Within LDA, a (010)-oriented film of CrPt5 (~12 Å thick) is found to have a magnetic moment of 0.39 μ_B/atom. The (101) face of Ti2Co (I4/mmm, No. 139) (11.3 Å slab) was studied in HSE, where its magnetic moment equals 0.25 μ_B/atom. Mg4VO5 (I4/m, No. 87) was studied in N12-SX (remark: not the ground state), where its magnetic moment equals 0.30 μ_B/atom. Within r²SCAN, the (0001) face of Co2Pt3Ni (P-3m1, No. 164) (6.4 Å slab) is found to have a magnetic moment of 0.98 μ_B/atom. Within HSE, YErNi6Si4 (P6/mmm, No. 191) (remark: not the ground state; doubtful: the cells may be in different spin or electronic states, so their differences needn't come from the stated change) is found to have a magnetic moment of 0.38 μ_B/atom. CuMoO4 (C2/c, No. 15) was studied in HSE, where its magnetic moment equals 0.17 μ_B/atom. Within r²SCAN, the (110) face of RhCo3 (P4/mmm, No. 123) (3.6 Å slab) is found to have a magnetic moment of 1.78 μ_B/atom. The (100) face of FePdNi4 (C2/m, No. 12) (3.8 Å slab) was studied in GGA-PBEsol, where its magnetic moment equals 1.05 μ_B/atom. Within r2SCAN+SOC, NiWO4 (P21/c) is found to have a magnetic moment of 0.33 μ_B/atom. Within HSEsol, the (101) face of RuNi8 (I4/mmm, No. 139) (12.7 Å slab) is found to have a magnetic moment of 0.99 μ_B/atom. Within r²SCAN, the (10-10) face of Fe5Si (P-3m1, No. 164) (10.2 Å slab) is found to have a magnetic moment of 2.06 μ_B/atom. MnRuCoSi (F-43m, No. 216) was studied in TM, where its magnetic moment equals 1.00 μ_B/atom. Experimentally, MnRuCoSi (alloy, Fm-3m) has a saturation moment per atom of 0.98 μB (3 K, vibrating sample magnetometry). Within GGA-PBEsol, TiNb5W2Co4 (I4/mmm, No. 139) is found to have a magnetic moment of 0.12 μ_B/atom. The (110) face of HfFePtAl (F-43m, No. 216) (6.6 Å slab) was studied in mBEEF (remark: doubtful), where its magnetic moment equals 0.46 μ_B/atom. Within r²SCAN, the (110) surface of β-Co2As2O7 (C2/m) (9.9 Å film) is found to have a magnetic moment of 0.55 μ_B/atom. Within r2SCAN+rVV10, the (010) face of Na2Cu2CrTe4 (C2/m, No. 12) (7.9 Å slab) is found to have a magnetic moment of 0.33 μ_B/atom. The (100) face of ZrTiSn (I4/mmm, No. 139) (4.0 Å slab) was studied in GGA-PBEsol (remark: doubtful), where its magnetic moment equals 0.32 μ_B/atom. Within HISS, Fe6Co (R-3m, No. 166) (remark: doubtful: the cells may be in different spin or electronic states, so their differences needn't come from the stated change) is found to have a magnetic moment of 2.64 μ_B/atom. Ti2Co3Ga (P-3m1, No. 164) was studied in GGA-PBEsol, where its magnetic moment equals 0.32 μ_B/atom. Co2Cu4Al (Cm, No. 8) was studied in r²SCAN, where its magnetic moment equals 0.49 μ_B/atom. Within GGA-PBEsol, the (100) surface of Fe4Co3Pd (I4/mmm) (3.8 Å film) is found to have a magnetic moment of 2.16 μ_B/atom. The (110) face of Mn4CoAl5 (P4/mmm, No. 123) (5.8 Å slab) was studied in GGA-PBEsol, where its magnetic moment equals 1.11 μ_B/atom. Within r²SCAN, a (11-20)-oriented film of MnFe2Co (~7 Å thick) is found to have a magnetic moment of 2.59 μ_B/atom. GdB2 (P6/mmm, No. 191) was studied in GGA-PBEsol, where its magnetic moment equals 2.40 μ_B/atom. MnCu2Ga (Fm-3m, No. 225) was studied in GGA-PBEsol, where its magnetic moment equals 0.87 μ_B/atom. Within r²SCAN, Cs2K2OsO4 (C2/m, No. 12) is found to have a magnetic moment of 0.22 μ_B/atom. Within TASK, EuHBr (P4/nmm, No. 129) is found to have a magnetic moment of 2.33 μ_B/atom. Within r²SCAN, the (10-11) surface of Co2PdNi2 (R-3m) (8.8 Å film) is found to have a magnetic moment of 1.14 μ_B/atom. The (101) face of Cr2Rh3Zn (P4/mmm, No. 123) (8.5 Å slab) was studied in vdW-DF-C09, where its magnetic moment equals 0.94 μ_B/atom. SrRhF6 (R-3m, No. 166) was studied in r2SCAN+D3(BJ), where its magnetic moment equals 0.12 μ_B/atom. Ni4Zn (I4/m, No. 87) was studied in vdW-DF2, where its magnetic moment equals 0.25 μ_B/atom. Within LDA, Ni4Al (Imma) is found to have a magnetic moment of 0.09 μ_B/atom.